Computed values

crystal	symmetry	system	measured	functional	remark	result
WSe<sub>2</sub>	#187	-	WSe2 (P63/mmc): refractive index = 4.5 (at 589 nm, only one index listed); WSe2 (layered, uniaxial, P63/mmc): size of the birefringence = 1.34 (at 1550 nm, optically negative, spectroscopic ellipsometry)	an independent-particle absorption spectrum (r²SCAN, shifted to HSE06's gap)	-	calculated optical absorption edge minus bandgap 0.53 eV; birefringence value (Δn) at λ = 589 nm 1.181; refractive index n (λ = 589 nm) 3.91
K<sub>6</sub>Ni<sub>3</sub>Sb<sub>2</sub>P<sub>4</sub>	#63	-	-	r2SCAN meta-GGA	-	enthalpy of formation -0.5 eV per atom
ordered CaYScZr<sub>0.5</sub>Ti<sub>0.5</sub>O<sub>6</sub>	#7	-	-	r2SCAN meta-GGA	-	net magnetic moment μ 0.0 μ_B/atom
LaScGe	P4/nmm	-	-	r2SCAN meta-GGA	-	net magnetic moment μ 0.6 μ_B/atom
Ti6Fe7	I4/mmm	double counting: fixed, bands: r2scan, kelvin: 600	-	r²SCAN+DMFT at 600 K with a fixed double counting	-	relative change in ρ at one-tenth of the assumed scattering rate 53 %
Bi-V	-	-	-	r²SCAN+rVV10	-	net magnetic moment μ 0.0 μ_B/atom
galena (PbS)	-	-	electronic permittivity = 18.5 (NaCl type)	r2SCAN meta-GGA	-	r2SCAN-calculated ε<sub>inf</sub> 14.36
LiScPt	#63	(0 0 1) surface plane	-	r²SCAN+rVV10	-	specific surface energy 1.3 J m⁻²
ScCoGa2Al11	P4mm	spin-orbit: if heavy	-	r2SCAN meta-GGA	-	minimum over directions of the phonon-limited resistivity ρ at 300 K (r2SCAN, with SOC correction if any) 6.46 μΩ cm; resistivity along the most resistive direction divided by that along the least resistive (r²SCAN, any spin-orbit correction included) 4.81; r2SCAN Ziman electron-phonon resistivity at 77 K, SOC-corrected where applicable 1.01 μΩ cm; d ln ρ<sub>e</sub>-ph/dT at T = 300 K (r2SCAN, SOC-corrected where applicable) 0.387 % per K; r2SCAN Drude scattering time τ of electrons at 300 K, including any SOC correction 15.3 fs; r²SCAN intraband plasma frequency with spin-orbit coupling correction, if any 6.04 eV
alpha-AgAlO<sub>2</sub>	-	temperature: 300, carriers: electrons, doping: 19	optical gap = 3.6 eV (powder, diffuse reflectance)	r²SCAN's bands with HSE06's correction to the gap (with spin-orbit coupling)	-	calculated E<sub>g</sub>^SOC 2.83 eV
BaAgP	#194	-	-	HSE06 hybrid DFT	-	calculated smallest valence-to-conduction band separation at the same k-point 1.18 eV
Si2C	P21	-	-	r2SCAN meta-GGA	-	V/N 13 Å^3/atom
Be<sub>2</sub>In<sub>2</sub>Si<sub>2</sub>O<sub>7</sub>	#7	-	-	r²SCAN with independent particles and HSE06's gap, where absorption reaches 1 per μm	by direct transitions alone, 0.42 eV above the indirect gap	E(α = 1 μm⁻¹) 3.38 eV
YSc<sub>2</sub>Al<sub>9</sub>	#65	-	-	r2SCAN meta-GGA	-	net magnetic moment μ 0.0 μ_B/atom
K<sub>3</sub>LiCuSiAs<sub>3</sub>	#174	(10-11) surface plane	-	r²SCAN+rVV10	may be polar	specific surface energy 0.5 J m⁻²
Li<sub>2</sub>Ba<sub>4</sub>SrGa<sub>2</sub>P<sub>4</sub>H<sub>2</sub>S<sub>2</sub>	#14	-	-	r2SCAN meta-GGA	-	net magnetic moment μ 0.0 μ_B/atom